First-principles data

MACE-MPA-0 (machine-learned potential) gives tetragonal TiCo2Sn (P4/mmm) ((001) plane strained biaxially by +1%) a volume per atom of 14.3 Å³ per atom. In the lab, unstrained TiCo2Sn (Fm-3m) shows a volume of 14.02 Å³/atom (diffraction).
B3PW91 gives orthorhombic MgCdGe2O4 (Pmm2) a calculated E_gap of 1.48 eV.